DFT results

Task: estimate the PBEsol result for rock-salt cesium fluoride (biaxial ε∥ = +0.75%, (001) plane).
Answer: volume 26.5 Å³/atom
When unstrained CsF (Fm-3m) is measured, the volume is 27.11 Å³/atom (diffraction).

Q: What does PBEsol give for L12 AgPt3?
A: The volume is 15.3 Å³/atom.
In the lab, it shows a volume of 14.83 Å³/atom (diffraction).

Q: What does r2SCAN+SOC give for In2LuAlSe5S (P1)?
A: The volume is 24.1 Å³/atom.

Q: What does LDA give for C15 Cr2Ta?
A: The volume is 13.1 Å³/atom.
When Cr2Ta (P63/mmc) is measured, the volume is 14.11 Å³/atom (diffraction).

Task: estimate the revTPSS result for tetragonal HfO4Pb (I-4m2, #119).
Answer: volume 15.3 Å³/atom

Task: estimate the r2SCAN result for MgZnO2 (P4/nmm) (4 + 4 superlattice).
Answer: volume 9.5 Å³/atom

Task: estimate the PBEsol result for tetragonal BiGa2Sb (P-4m2, #115).
Answer: volume 30.1 Å³/atom

Task: estimate the LDA result for Ta2WVC4 (Pmm2).
Answer: volume 10.3 Å³/atom

Task: estimate the PET-MAD-S 1.6 (machine-learned potential) result for cubic CuGaHf2 (Fm-3m, #225).
Answer: volume 17.2 Å³/atom

Q: What does PBEsol give for MoB (I41/amd) (+1.6% biaxial strain in the (100) plane)?
A: The volume is 10.4 Å³/atom.
As measured, unstrained MoB (I41/amd) has a volume of 10.23 Å³/atom (diffraction).

Q: What does r2SCAN give for CsNaSe (P4/nmm)?
A: The volume is 33.7 Å³/atom.
Experiment gives it a volume of 33.56 Å³/atom (diffraction).

Task: estimate the r2SCAN result for Sr2MgZn (Cmmm).
Answer: volume 32.9 Å³/atom

Task: estimate the r2SCAN+rVV10 result for orthorhombic Al3Cu2NiTiY2 (Amm2, #38).
Answer: volume 17.2 Å³/atom

Q: What does PBEsol give for rhombohedral Al4AsP3 (R3m, #160) (P = 2 GPa)?
A: The volume is 20.6 Å³/atom.

Task: estimate the PET-OMAD-S (machine-learned potential) result for cubic C3GeSi4 (P-43m, #215).
Answer: volume 12.6 Å³/atom

Q: What does r2SCAN-L give for B2NP (I-42d)?
A: The volume is 8.6 Å³/atom.